Simulation summary

Q: What does r2SCAN give for Ta₃TiCa₄N₈ (R3̄m)?
A: The shear modulus is 155 GPa, the E-modulus is 373 GPa, the lateral contraction ratio ν is 0.20, the calculated density is 7.52 g/cm^3, the incompressibility K is 207 GPa and the universal elastic anisotropy index is 0.05.

Task: estimate the r2SCAN result for Ga₃PtY₃Si₂ (P6̄2m).
Answer: shear modulus 45.5 GPa, E-modulus 118 GPa, lateral contraction ratio ν 0.29, calculated density 6.96 g/cm^3, incompressibility K 94.4 GPa and universal elastic anisotropy index 2.1

Task: estimate the r2SCAN result for AuNiSr₂As₂ (P6̄m2).
Answer: shear modulus 35.2 GPa, E-modulus 90.0 GPa, lateral contraction ratio ν 0.28, calculated density 6.88 g/cm^3, incompressibility K 64.5 GPa and universal elastic anisotropy index 0.27

Task: estimate the r2SCAN result for Co₂Sm₃Ge₄ (C2/m).
Answer: shear modulus 55.9 GPa, E-modulus 139 GPa, lateral contraction ratio ν 0.25, calculated density 8.04 g/cm^3, incompressibility K 91.5 GPa and universal elastic anisotropy index 0.57

Task: estimate the r2SCAN+rVV10 result for Tl2ReCl6 (Fm-3m).
Answer: shear modulus 11.5 GPa, E-modulus 29.8 GPa, lateral contraction ratio ν 0.30, calculated density 5.81 g/cm^3, incompressibility K 24.4 GPa and universal elastic anisotropy index 0.39

Q: What does r2SCAN give for WTbO₄Br (P1̄)?
A: The shear modulus is 22.6 GPa, the E-modulus is 58.4 GPa, the lateral contraction ratio ν is 0.29, the calculated density is 6.42 g/cm^3, the incompressibility K is 44.0 GPa and the universal elastic anisotropy index is 3.3.

Q: What does r2SCAN give for chalcopyrite GaCuS₂ (I4̄2d)?
A: The shear modulus is 39.4 GPa, the E-modulus is 103 GPa, the lateral contraction ratio ν is 0.30, the calculated density is 4.41 g/cm^3, the incompressibility K is 85.8 GPa and the universal elastic anisotropy index is 0.83.
As measured, GaCuS2 (I-42d) has a density of 4.369 g/cm³ (single crystal) and a bulk modulus of 96 GPa.

Task: estimate the r2SCAN result for Mg₇La₂ (R3̄m).
Answer: shear modulus 21.4 GPa, E-modulus 54.1 GPa, lateral contraction ratio ν 0.26, calculated density 3.06 g/cm^3, incompressibility K 37.9 GPa and universal elastic anisotropy index 0.16

Q: What does r2SCAN give for Zn₂Au₂Ca₃P₄ (P3̄m1)?
A: The shear modulus is 40.6 GPa, the E-modulus is 103 GPa, the lateral contraction ratio ν is 0.27, the calculated density is 5.74 g/cm^3, the incompressibility K is 73.5 GPa and the universal elastic anisotropy index is 0.24.

Q: What does r2SCAN give for Sn₂CrHf₆ (P6̄2m)?
A: The shear modulus is 35.2 GPa, the E-modulus is 95.7 GPa, the lateral contraction ratio ν is 0.36, the calculated density is 11.8 g/cm^3, the incompressibility K is 110 GPa and the universal elastic anisotropy index is 12.

Task: estimate the r2SCAN result for Y₂CuGeBi (P6₃/mmc).
Answer: shear modulus 47.9 GPa, E-modulus 119 GPa, lateral contraction ratio ν 0.25, calculated density 7.29 g/cm^3, incompressibility K 77.6 GPa and universal elastic anisotropy index 0.17

Task: estimate the r2SCAN result for MgS (R3m).
Answer: shear modulus 21.2 GPa, E-modulus 56.8 GPa, lateral contraction ratio ν 0.34, calculated density 2.06 g/cm^3, incompressibility K 59.9 GPa and universal elastic anisotropy index 0.29
Experimentally, MgS (Fm-3m) has a density of 2.68 g/cm³ (pycnometry) and a bulk modulus of 78.9 GPa (powder, high-pressure equation of state).

Q: What does r2SCAN give for ZrNb5C6 (C2/m)?
A: The shear modulus is 207 GPa, the E-modulus is 504 GPa, the lateral contraction ratio ν is 0.22, the calculated density is 7.55 g/cm^3, the incompressibility K is 298 GPa and the universal elastic anisotropy index is 0.16.

Task: estimate the r2SCAN result for SrPd3Pt2 (P6/mmm).
Answer: shear modulus 55.3 GPa, E-modulus 146 GPa, lateral contraction ratio ν 0.32, calculated density 11.8 g/cm^3, incompressibility K 134 GPa and universal elastic anisotropy index 0.31

Task: estimate the r2SCAN result for Pd₂La₂AsPO₂ (P4mm).
Answer: shear modulus 41.6 GPa, E-modulus 109 GPa, lateral contraction ratio ν 0.31, calculated density 7.12 g/cm^3, incompressibility K 91.4 GPa and universal elastic anisotropy index 0.50

Q: What does r2SCAN+rVV10 give for paraelectric SbSI (Pnma)?
A: The shear modulus is 12.2 GPa, the E-modulus is 30.8 GPa, the lateral contraction ratio ν is 0.26, the calculated density is 5.17 g/cm^3, the incompressibility K is 20.2 GPa and the universal elastic anisotropy index is 1.5.
Experiment gives SbSI (Pnma) a density of 5.33 g/cm³ (308 K, X-ray).

Q: What does r2SCAN give for Pt₂NiMo (I4/mmm)?
A: The shear modulus is 122 GPa, the E-modulus is 320 GPa, the lateral contraction ratio ν is 0.31, the calculated density is 16.1 g/cm^3, the incompressibility K is 278 GPa and the universal elastic anisotropy index is 0.96.

Q: What does r2SCAN give for IrCoLa₂ (Amm2)?
A: The shear modulus is 21.8 GPa, the E-modulus is 58.1 GPa, the lateral contraction ratio ν is 0.33, the calculated density is 9.05 g/cm^3, the incompressibility K is 56.2 GPa and the universal elastic anisotropy index is 0.21.

Task: estimate the r2SCAN result for InAu₇Sr₂ (P4̄m2).
Answer: shear modulus 11.1 GPa, E-modulus 31.7 GPa, lateral contraction ratio ν 0.43, calculated density 12 g/cm^3, incompressibility K 72.1 GPa and universal elastic anisotropy index 2.1

Task: estimate the r2SCAN result for Mn₅Hf₂B₄ (Fmmm).
Answer: shear modulus 110 GPa, E-modulus 272 GPa, lateral contraction ratio ν 0.24, calculated density 9.04 g/cm^3, incompressibility K 174 GPa and universal elastic anisotropy index 0.57

Q: What does r2SCAN give for Al₃PdNb₂ (P6₃/mmc)?
A: The shear modulus is 108 GPa, the E-modulus is 267 GPa, the lateral contraction ratio ν is 0.24, the calculated density is 6.62 g/cm^3, the incompressibility K is 168 GPa and the universal elastic anisotropy index is 0.02.

Q: What does r2SCAN+U+rVV10 give for Ti₂CsCl₇ (P2/c)?
A: The shear modulus is 13.4 GPa, the E-modulus is 33.2 GPa, the lateral contraction ratio ν is 0.24, the calculated density is 3.06 g/cm^3, the incompressibility K is 20.4 GPa and the universal elastic anisotropy index is 0.45.

Task: estimate the r2SCAN result for Ga₂ZnIr₃ (P4/mmm).
Answer: shear modulus 104 GPa, E-modulus 273 GPa, lateral contraction ratio ν 0.31, calculated density 15.8 g/cm^3, incompressibility K 244 GPa and universal elastic anisotropy index 0.02

Task: estimate the r2SCAN result for Au₄YCa₂Ba (R3̄m).
Answer: shear modulus 19.1 GPa, E-modulus 49.6 GPa, lateral contraction ratio ν 0.30, calculated density 8.70 g/cm^3, incompressibility K 34.7 GPa and universal elastic anisotropy index 1.5